Simulation summary

compound & symmetry & case & observed & theory & remark & highest Γ-point phonon frequency [cm^-1] \\
\hline
RbBr & Pm$\bar{3}$m, No. 221 & [001]–[110] shear strain: +6.75% & RbBr (Fm-3m): highest zone-centre phonon 88 cm⁻¹ (film, far-infrared transmission) & LDA & without LO-TO splitting & 110 \\
HfSeTe & P2/m, No. 10 & uniaxially strained by -1.2% along [100] & - & MACE-MPA-0+D3(BJ) (machine-learned potential) & without LO-TO splitting & 190 \\
ordered In$_{0.5}$Al$_{0.5}$N & R$\bar{3}$m, No. 166 & using the ScAlN$_{2}$ cell parameters & - & PBE & without LO-TO splitting & 654 \\
SnHfO$_{4}$ & Pnc2, No. 30 & - & - & PBEsol & without LO-TO splitting & 753 \\
BaN$_{2}$ & I4/mmm, No. 139 & - & - & PBEsol & without LO-TO splitting & 1577 \\
EuGe2-type BaSi$_{2}$ & - & under biaxial strain of -4.5% in the (0001) plane & BaSi2 (orthorhombic, Pnma): highest zone-centre phonon 486 cm⁻¹ (film, Raman microscopy) & PW91 & without LO-TO splitting & 454 \\
Pd$_{2}$InSb & P4/mmm, No. 123 & - & - & PET-OMat-S (machine-learned potential) & without LO-TO splitting & 136 \\
rutile FeF$_{2}$ & - & [110]–[001] shear strain: +2.25% & unstrained FeF2 (P42/mnm): highest zone-centre phonon 494 cm⁻¹ (Raman) & MACE-MPA-0 (machine-learned potential) & without LO-TO splitting & 397 \\
ordered InGa$_{0.5}$Al$_{0.5}$O$_{3}$ & P$\bar{6}$m2, No. 187 & under biaxial strain of +3.6% in the (0001) plane & - & PBEsol & without LO-TO splitting & 745 \\
WGe$_{2}$ & I4/mmm, No. 139 & - & - & CHGNet 0.3.0 (machine-learned potential) & without LO-TO splitting & 200 \\
Na$_{5}$AgTe$_{3}$ & P$\bar{6}$2m, No. 189 & - & - & PET-OMat-S (machine-learned potential) & without LO-TO splitting & 192 \\
NaLiTaNbO6 & R3 & - & - & SevenNet-l3i5+D3(BJ) (machine-learned potential) & without LO-TO splitting & 897 \\
K₅RbI₆ & C2/m, No. 12 & - & - & MACE-MPA-0+D3(BJ) (machine-learned potential) & without LO-TO splitting & 128 \\
SiC & R-3m & -0.8% uniaxial strain along [11-20] & unstrained SiC (3-layer polytype, F-43m): highest zone-centre phonon 795 cm⁻¹ (Raman) & PBE & without LO-TO splitting & 881 \\
GeSe & - & nanosheet, ε$_{xx}$ = +4.8%, other strain components zero, x ∥ shortest lattice vector & - & PBEsol & without LO-TO splitting & 247 \\
ZrWS4 & P-6m2 & - & - & GFN1-xTB (tight binding) & doubtful: it relaxed to a cell whose proportions differ from the given one's by over 8%; without LO-TO splitting & 389 \\